Computed values

crystal	space group	case	method	remark	result	measured
ZnO	F-43m	-	PET-OMat-S+D3(BJ) (machine-learned potential)	-	G_VRH 38.89 GPa; modulus of elasticity (Hill average) 106.5 GPa; elastic stiffness constant C11 161.4 GPa; elastic stiffness constant C12 122.0 GPa; elastic stiffness constant C44 61.15 GPa	ZnO (P63mc): shear modulus = 44.2 GPa, Young's modulus = 123 GPa
Sr2ZrPbO6	P4/mmm	on the lattice of Ba2ZrPbO6	MACE-MPA-0+D3(BJ) (machine-learned potential)	-	G_VRH 64.82 GPa; modulus of elasticity (Hill average) 162.9 GPa; elastic stiffness constant C11 195.5 GPa; elastic stiffness constant C12 84.27 GPa; elastic stiffness constant C13 54.75 GPa; elastic stiffness constant C33 223.6 GPa	-
rhombohedral ordered Ta0.8Nb0.2C	R-3m	-	SevenNet-0 (machine-learned potential)	-	G_VRH 129.0 GPa; modulus of elasticity (Hill average) 339.7 GPa; elastic stiffness constant C11 471.3 GPa; elastic stiffness constant C12 206.6 GPa; elastic stiffness constant C13 249.4 GPa; elastic stiffness constant C33 426.0 GPa	-
tetragonal ordered Sn0.1Si0.9	I-4m2	on the lattice of GeSi9	GGA-PBE	-	G_VRH 55.88 GPa; modulus of elasticity (Hill average) 141.2 GPa; elastic stiffness constant C11 181.2 GPa; elastic stiffness constant C12 46.33 GPa; elastic stiffness constant C13 71.28 GPa	-
NaSbTe2	R-3m	-	PET-OMat-S (machine-learned potential)	-	G_VRH 15.42 GPa; modulus of elasticity (Hill average) 39.12 GPa; ΔE (vs. P3m1 phase) -112.7 meV atom⁻¹; ν (Hill average) 0.269; polycrystalline longitudinal elastic wave velocity vl 3.086 km/s; shear sound speed (polycrystalline) 1.735 km/s	-
LuGaAl2O6	R3	-	MACE-MPA-0 (machine-learned potential)	-	G_VRH 92.88 GPa; modulus of elasticity (Hill average) 238.2 GPa; elastic stiffness constant C11 356.3 GPa; elastic stiffness constant C12 161.2 GPa; elastic stiffness constant C13 95.78 GPa; elastic stiffness constant C33 261.9 GPa	-
InGa2As3	I-4m2	-	GGA-PBEsol	doubtful	G_VRH 33.40 GPa; modulus of elasticity (Hill average) 84.65 GPa; elastic stiffness constant C11 110.0 GPa; elastic stiffness constant C12 28.04 GPa; elastic stiffness constant C13 44.10 GPa; elastic stiffness constant C33 93.31 GPa	-
cubic AlP	-	-	r²SCAN	-	G_VRH 51.58 GPa; modulus of elasticity (Hill average) 130.0 GPa; total energy per atom referenced to the wurtzite (B4) structure -5.19 meV atom⁻¹; ν (Hill average) 0.261; Vickers hardness predicted by an empirical model 7.789 GPa	microindentation hardness = 5.5 GPa
CdBe4S5	R3m	-	PET-MAD-S 1.6 (machine-learned potential)	-	G_VRH 47.65 GPa; modulus of elasticity (Hill average) 120.0 GPa; elastic stiffness constant C11 145.0 GPa; elastic stiffness constant C12 49.25 GPa; elastic stiffness constant C13 39.73 GPa; elastic stiffness constant C33 206.7 GPa	-
cubic CaTiO3	Pm-3m	-	GGA-PBE	-	G_VRH 103.9 GPa; modulus of elasticity (Hill average) 260.5 GPa; elastic stiffness constant C11 332.6 GPa; elastic stiffness constant C12 97.86 GPa; elastic stiffness constant C44 95.81 GPa	CaTiO3 (perovskite, Pnma): shear modulus = 104 GPa (isotropic aggregate value)
cubic PbTiO3	Pm-3m	started as Pmmm	PBE+U	-	G_VRH 91.91 GPa; modulus of elasticity (Hill average) 233.6 GPa; ΔE (vs. P4mm phase) 28.11 meV atom⁻¹; ν (Hill average) 0.271; polycrystalline longitudinal elastic wave velocity vl 6.043 km/s	PbTiO3 (P4mm): Young's modulus = 81 GPa (298 K); PbTiO3 (tetragonal perovskite, P4mm): Poisson's ratio = 0.2
RbMgHBr2	Pmmm	-	MACE-MPA-0 (machine-learned potential)	-	G_VRH 17.94 GPa; modulus of elasticity (Hill average) 43.39 GPa; ν (Hill average) 0.209; polycrystalline longitudinal elastic wave velocity vl 3.696 km/s; shear sound speed (polycrystalline) 2.241 km/s; Debye temperature from elastic constants 251.6 K	-
orthorhombic ordered AlP0.4As0.6	Imm2	-	GFN1-xTB (tight binding)	-	G_VRH 32.48 GPa; modulus of elasticity (Hill average) 84.14 GPa; ν (Hill average) 0.295; Vickers hardness predicted by an empirical model 4.905 GPa; polycrystalline longitudinal elastic wave velocity vl 5.855 km/s; shear sound speed (polycrystalline) 3.157 km/s	-
rhombohedral intermetallic Ag2Co3	R-3m	-	MACE-MPA-0 (machine-learned potential)	-	G_VRH 41.01 GPa; modulus of elasticity (Hill average) 111.0 GPa; elastic stiffness constant C11 240.4 GPa; elastic stiffness constant C12 117.2 GPa; elastic stiffness constant C13 63.41 GPa; elastic stiffness constant C33 191.1 GPa	-
IrNi3Si4	R3	-	PET-OMat-S (machine-learned potential)	-	G_VRH 49.05 GPa; modulus of elasticity (Hill average) 135.9 GPa; elastic stiffness constant C11 251.5 GPa; elastic stiffness constant C12 176.1 GPa; elastic stiffness constant C13 154.7 GPa; elastic stiffness constant C33 305.4 GPa	-
hexagonal MoSeTe	P-6m2	-	PET-MAD-S 1.6+D3(BJ) (machine-learned potential)	-	G_VRH 29.28 GPa; modulus of elasticity (Hill average) 69.71 GPa; elastic stiffness constant C11 140.4 GPa; elastic stiffness constant C12 16.36 GPa; elastic stiffness constant C13 11.24 GPa; elastic stiffness constant C33 39.04 GPa	-
rhombohedral yttrium scandium gallium nitride (Y2Sc2GaN5)	R3m	-	PET-OMAD-S (machine-learned potential)	-	G_VRH 93.49 GPa; modulus of elasticity (Hill average) 240.1 GPa; elastic stiffness constant C11 339.1 GPa; elastic stiffness constant C12 129.5 GPa; elastic stiffness constant C13 90.09 GPa; elastic stiffness constant C33 369.1 GPa	-
trigonal yttrium scandium indium nitride (YScInN3)	P3m1	-	SevenNet-0+D3(BJ) (machine-learned potential)	-	G_VRH 78.72 GPa; modulus of elasticity (Hill average) 202.8 GPa; elastic stiffness constant C11 275.3 GPa; elastic stiffness constant C12 115.3 GPa; elastic stiffness constant C13 97.94 GPa; elastic stiffness constant C33 263.4 GPa	-
diamond cubic Si	Fd-3m	-	PET-MAD-S 1.6 (machine-learned potential)	-	G_VRH 56.01 GPa; modulus of elasticity (Hill average) 138.2 GPa; elastic stiffness constant C11 141.3 GPa; elastic stiffness constant C12 59.34 GPa; elastic stiffness constant C44 69.03 GPa; ν (Hill average) 0.234	shear modulus = 64 GPa (300 K), Young's modulus = 165 GPa (bulk), C11 = 165 GPa (diamond, Brillouin scattering of the LA mode), C12 = 64 GPa (cubic, single crystal, 298 K, adiabatic), C44 = 79.62 GPa (diamond, 298 K, p-type, 410 ohm cm, ultrasound), Poisson's ratio = 0.279
Ruddlesden-Popper Ba2ZrO4	-	-	GGA-PBE	-	G_VRH 56.64 GPa; modulus of elasticity (Hill average) 144.3 GPa; elastic stiffness constant C11 207.2 GPa; elastic stiffness constant C12 52.51 GPa; elastic stiffness constant C13 64.04 GPa	-
orthorhombic In3GaAs3Sb	Amm2	-	r2SCAN+D3(BJ)-ATM	-	G_VRH 28.33 GPa; modulus of elasticity (Hill average) 72.76 GPa; ν (Hill average) 0.284; Vickers hardness predicted by an empirical model 4.278 GPa; polycrystalline longitudinal elastic wave velocity vl 4.107 km/s; shear sound speed (polycrystalline) 2.256 km/s	-
orthorhombic intermetallic TiTaW	Imma	-	SevenNet-l3i5 (machine-learned potential)	-	G_VRH 54.08 GPa; modulus of elasticity (Hill average) 147.8 GPa	-
rock-salt SnS	Fm-3m	-	r²SCAN	-	G_VRH 33.65 GPa; modulus of elasticity (Hill average) 84.80 GPa; ΔE (vs. Pnma phase) 92.95 meV atom⁻¹; ν (Hill average) 0.260; polycrystalline longitudinal elastic wave velocity vl 4.502 km/s; shear sound speed (polycrystalline) 2.563 km/s	SnS (Pnma): shear modulus = 23.11 GPa (polycrystal, 97% dense, ultrasonic speeds), Young's modulus = 39.6 GPa (ultrasonic pulse echo), Poisson's ratio = 0.251 (polycrystal, 97% dense, ultrasonic longitudinal and transverse speeds), longitudinal speed of sound = 3715 m/s (ultrasonic pulse echo), transverse speed of sound = 1701 m/s (ultrasonic pulse echo)
MnFe4Ni11	Cm	-	MACE-MPA-0 (machine-learned potential)	-	G_VRH 94.20 GPa; modulus of elasticity (Hill average) 242.7 GPa; ν (Hill average) 0.288; polycrystalline longitudinal elastic wave velocity vl 6.106 km/s; shear sound speed (polycrystalline) 3.331 km/s; Debye temperature from elastic constants 493.0 K	-